{"compound": "In₂B₃N₅", "space_group": "R3m", "method": "PET-OMAD-S (machine-learned potential)", "ΔHf [eV per atom]": -0.1}
{"compound": "Fe₃Ni₂Co₃Ga₂", "space_group": "P4mm", "method": "DFT (PBE)", "D_calc [g/cm3]": 8.457, "mean NN distance [Å]": 2.467, "unit-cell edge length a [Å]": 2.906, "unit-cell edge length c [Å]": 13.97, "mean distance d_avg of the 14 nearest atoms from the Ni site [Å]": 2.656}
{"compound": "CaF₂ (calcium difluoride)", "space_group": "P4₂/mnm", "method": "HSE06 hybrid DFT", "theoretical Eg (direct) [eV]": 8.837, "measured": "CaF2 (fluorite, Fm-3m): smallest direct gap = 11.7 eV (single crystal, Γ15-Γ1 interband transition, above exciton peak, reflection spectra)"}
{"compound": "YGa₂AlN₄", "space_group": "Pm", "method": "DFT (PBE)", "D_calc [g/cm3]": 4.972, "mean NN distance [Å]": 1.961, "unit-cell edge length a [Å]": 5.351, "unit-cell parameter b [Å]": 3.336, "unit-cell edge length c [Å]": 5.827, "conventional-cell β [°]": 91.06}
{"compound": "Ta₂AsP", "space_group": "Imm2", "system": "+3% [010]/[100] shear strain", "method": "DFT (PBE)", "density of states within about 0.2 eV of the Fermi energy [states/eV per atom]": 0.139, "E(ε) − E(0) [meV atom⁻¹]": 8.759, "shearing stress (τ) [GPa]": 5.584}
{"compound": "Bi₃As", "space_group": "Cm", "method": "PET-OMat-S (machine-learned potential)", "Hill shear modulus [GPa]": 14.89, "VRH Young's modulus [GPa]": 39.47, "ν (Hill average)": 0.325, "speed of sound (longitudinal, polycrystalline) [km s⁻¹]": 2.547, "isotropic aggregate VS [km s⁻¹]": 1.297, "ΘD (elastic) [K]": 135.0}
{"compound": "Sc2PbSnO6", "space_group": "R-3", "method": "rSCAN", "atomic volume [Å³/atom]": 14}
{"compound": "LiCd", "space_group": "Fd3̄m", "system": "with the lattice vectors of LiAl", "method": "r2SCAN meta-GGA", "lowest optical phonon frequency at Γ (imaginary shown as negative) [cm⁻¹]": 151.6}
{"compound": "RbTaO3", "space_group": "Amm2", "method": "MACE-MPA-0 (machine-learned potential)", "ΔHf [eV per atom]": -2.7}
{"compound": "TiTa2NbO8", "space_group": "Immm", "system": "at 4 GPa", "method": "MACE-MPA-0 (machine-learned potential)", "atomic volume [Å³/atom]": 12}
{"compound": "Cr3B4", "space_group": "Immm", "system": "+4.5% biaxial strain in the (100) plane, other dimensions held", "method": "DFT (PBEsol)", "theoretical bandgap [eV]": 0.0, "measured": "unstrained Cr3B4 (Immm): band gap = 0 eV (metallic, no gap)"}
{"compound": "GeSi2N4", "space_group": "Pm", "method": "MACE-MPA-0 (machine-learned potential)", "atomic volume [Å³/atom]": 11}
{"compound": "NaCl-type rubidium bromide", "method": "r2SCAN meta-GGA", "melting temperature Tm [K]": 842.4, "measured": "melting point = 689 °C"}
{"compound": "BaSrVSnO₆", "space_group": "P3m1", "method": "DFT (PBE)", "ΔHf [eV per atom]": -2.2}
{"compound": "Mo₃Si₅C₈", "space_group": "P3m1", "system": "+0.75% (0001) biaxial strain", "method": "DFT-LDA", "atomic volume [Å³/atom]": 11}
{"compound": "SrNbNi2Ga2", "space_group": "Imm2", "system": "at 0.5 GPa", "method": "DFT (PBE)", "unit-cell edge length a [Å]": 3.691, "unit-cell parameter b [Å]": 8.172, "unit-cell edge length c [Å]": 7.270, "D_calc [g/cm3]": 6.624, "mean NN distance [Å]": 2.578, "mean distance d_avg of the 8 nearest atoms from the Nb site [Å]": 2.659}
{"compound": "ScInAlN₃", "space_group": "P3m1", "system": "+5.4% [11̄00]/[0001] shear strain", "method": "AM05", "hole effective mass mh* harmonically averaged over directions [m_0]": 0.567}
{"compound": "ReVS₄", "space_group": "P6̄m2", "method": "DFT (PBE)", "remark": "doubtful: it includes the strain energy of another functional's geometry", "ΔHf [eV per atom]": -0.6}
{"compound": "Ru₆Rh₇Co", "space_group": "P3m1", "method": "DFT (PBE)", "theoretical bandgap [eV]": 0.0}
{"compound": "Zr₃O", "space_group": "R3̄c", "method": "DFT (PBE)", "unit-cell edge length a [Å]": 5.659, "unit-cell edge length c [Å]": 15.63, "D_calc [g/cm3]": 6.660, "mean NN distance [Å]": 2.274, "measured": "a = 5.63, c = 15.592 Å (diffraction)"}
{"compound": "ScInGa₂O₆", "space_group": "R3", "method": "r2SCAN meta-GGA", "theoretical Eg (direct) [eV]": 3.668}
{"compound": "chalcopyrite CuInSe2", "space_group": "I-42d", "system": "-0.5% biaxial strain in the (001) plane", "method": "DFT (PBEsol)", "E(ε) − E(0) [meV atom⁻¹]": 0.251, "mean in-plane stress σ∥ (positive = tensile) [GPa]": -0.307}
{"compound": "rock-salt ScN", "space_group": "Fm-3m", "system": "+3% biaxial strain in the (111) plane", "method": "PET-MAD-S 1.6 (machine-learned potential)", "lowest optical phonon frequency at Γ (imaginary shown as negative) [cm⁻¹]": 311.7}
{"compound": "TiOF2", "space_group": "P4/mmm", "system": "at 4.5 GPa", "method": "HSE06 hybrid DFT", "theoretical bandgap [eV]": 3.9, "measured": "TiOF2 (cubic, Pm-3m) at ambient pressure: band gap = 2.97 eV (powder, UV-Vis diffuse reflectance)"}